DFT results

[r²SCAN] TiRh6SiB3 in P-6m2, No. 187: cell volume per atom = 11.8 A^3/atom
[r²SCAN] KCa4(BO3)3 in Ama2, No. 40: cell volume per atom = 11.7 A^3/atom; vs measured: volume 11.74 Å³/atom (295 K, diffraction)
[r²SCAN] Zr3AlC2 MAX phase: cell volume per atom = 16.0 A^3/atom
[r²SCAN] orthorhombic LaYO3: cell volume per atom = 15.3 A^3/atom
[r²SCAN] BaIn2Te4 in Cccm: cell volume per atom = 39.0 A^3/atom
[r²SCAN+rVV10] sodium yttrium telluride (NaYTe2) in R-3m, No. 166: cell volume per atom = 31.1 A^3/atom
[r²SCAN] potassium tantalum tungsten oxide (KTaWO6) in Cm, No. 8: cell volume per atom = 13.5 A^3/atom
[r²SCAN] aluminum niobium oxide (AlNbO3) in P-6m2, No. 187: cell volume per atom = 10.2 A^3/atom
[r²SCAN] WH2 in Fm-3m: cell volume per atom = 7.1 A^3/atom
[PBEsol] yttrium technetium hydride (Y2TcH6) in P-3m1, No. 164: cell volume per atom = 9.6 A^3/atom
[r²SCAN+rVV10] potassium iridium sulfide (KIrS2) in R-3m, No. 166: cell volume per atom = 19.7 A^3/atom
[r²SCAN] InCN2 in R-3m, No. 166: cell volume per atom = 14.4 A^3/atom
[r²SCAN+rVV10] La3B2N4 in Immm: cell volume per atom = 14.1 A^3/atom
[r²SCAN] Lu5YNiCu3 in Cm: cell volume per atom = 21.8 A^3/atom
[r²SCAN+D4] lithium copper iodide (Li5CuI6) in P31m, No. 157: cell volume per atom = 31.6 A^3/atom
[r²SCAN+D4] GaOF in Pmn21, No. 31: cell volume per atom = 10.4 A^3/atom